PBEsol+SOC gives ZnV2Te4 (C2/m) a DOS within ~0.2 eV of E$_{F}$ of 0.335 states/eV per atom, a maximum site-projected spin moment of 2.003 μB and a magnitude of the largest atomic orbital magnetic moment of 0.006 μB.

DFT-HSE06 gives Mg$_{2}$Pd$_{2}$Zn (No. 71) an average volume per atom of 17 Å³/atom.

SCAN+rVV10 predicts that CaMg (No. 65) has a calculated band gap of 0.0 eV.

PET-OMat-S (machine-learned potential) gives NaIn$_{2}$I$_{3}$ (No. 71) an average volume per atom of 41 Å³/atom.

DFT-r2SCAN predicts that Zr$_{8}$Pd (No. 139) (on the lattice of Ta8Pd) (remark: without LO-TO splitting) has a highest-frequency Γ mode without LO–TO splitting of 240 cm^-1.

DFT (LDA) gives TaRuN (No. 129) a DOS within ~0.4 eV of E$_{F}$ of 0.657 states/eV per atom.

AM05 predicts that TiGeN$_{2}$O (No. 9) has a harmonic mean of the directional hole effective masses of 1.859 m_e.

DFT-r2SCAN gives PbLaKSeTe$_{2}$ (No. 63) a harmonic mean of the directional hole effective masses of 0.642 m_e.

DFT-PBEsol predicts that Nb$_{7}$Ta (No. 139) has a crystal density of 9.845 g/cm^3, a mean nearest-neighbour (NN) spacing of 2.826 Å, a lattice parameter along the a axis of 4.622 Å, a c lattice constant of 13.13 Å and an avg. NN distance at the Ta site (8 neighbors) of 2.837 Å.

PET-OMAD-S (machine-learned potential) gives ZnTlAlS$_{4}$ (No. 82) a ΔE$_{f}$ of -0.7 eV per atom.

MACE-MPA-0 (machine-learned potential) predicts that InGa$_{6}$P$_{7}$ (No. 44) has a ΔE$_{f}$ of -0.4 eV per atom.

DFT-r2SCAN predicts that fluorite-type LuH$_{2}$ (No. 225) (+1.5% shear strain between [001] and [110]) has a calculated band gap of 0.0 eV. Experiment gives unstrained LuH2 (cubic fluorite, Fm-3m) a band gap of 0 eV (metallic, no gap).

DFT-r2SCAN predicts that LaCoAl$_{5}$ (No. 123) (remark: without LO-TO splitting) has a highest-frequency Γ mode without LO–TO splitting of 390 cm^-1.

LMBJ predicts that SnSi$_{5}$ (No. 12) has a harmonic mean of the directional hole effective masses of 0.224 m_e.

r²SCAN+D3(BJ)-ATM gives rhombohedral NaLi₂AsBr₆ (R3̄, no. 148) (remark: without LO-TO splitting) a highest-frequency Γ mode without LO–TO splitting of 294 cm^-1.

DFT-PBEsol predicts that Li$_{2}$RbPSe$_{4}$ (No. 121) has an average volume per atom of 25 Å³/atom.

DFT-PBEsol gives TiZrC2 (R-3m) a (ρλ)_ab of 29.86 10⁻¹⁶ Ω m² and a ρλ along the c-axis of 23.65 10⁻¹⁶ Ω m².

DFT-PBEsol gives SrZrO$_{3}$ (No. 161) a calculated band gap of 3.7 eV.

AM05 predicts that V$_{4}$Fe$_{3}$Co$_{3}$Al$_{2}$ (No. 139) has a DOS within ~0.4 eV of E$_{F}$ of 1.077 states/eV per atom, a near-E$_{F}$ spin polarization of 24.07 % and a maximum site-projected spin moment of 1.222 μB.

rev-vdW-DF2 predicts that MgZn$_{4}$Te$_{2}$Se$_{3}$ (No. 8) has an average electron effective mass of 0.09 m_e.

SevenNet-0 (machine-learned potential) predicts that SrCaAu2Ga2 (P-3m1) (+0.75% uniaxial strain along [1-100]) has an average volume per atom of 24 Å³/atom.

DFT-HSE06 gives chalcopyrite CdSnP$_{2}$ (No. 122) (+3% shear strain between [110] and [001]) a minimum optical phonon frequency ω$_{min}$ at the Γ point (imaginary modes negative) of 62.34 cm^-1.

MACE-MPA-0 (machine-learned potential) gives orthorhombic HfZrNiSi₃ (Amm2, no. 38) a B$_{0}$ of 125 GPa.

DFT-r2SCAN gives YCu$_{4}$Zn$_{2}$ (No. 139) (+2.25% biaxial strain in the (001) plane) an average volume per atom of 15 Å³/atom.